Crystal  Symmetry  experiment  Method  Remark  Volume per atom [Å3/atom]
fcc Ti  -  Ti (P63/mmc): volume = 17.66 Å³/atom (diffraction)  PBE  -  17.3
ordered NiGe$_{0.5}$Si$_{0.5}$  P2$_1$/m, No. 11  -  PBE  -  13.0
Ge$_4$NiPtRu$_2$  Pm, No. 6  -  MACE-MPA-0+D3(BJ) (machine-learned potential)  -  14.7
Ni3TeO6  R3  volume = 10.37 Å³/atom (292 K, diffraction)  r²SCAN  not the ground state  10.3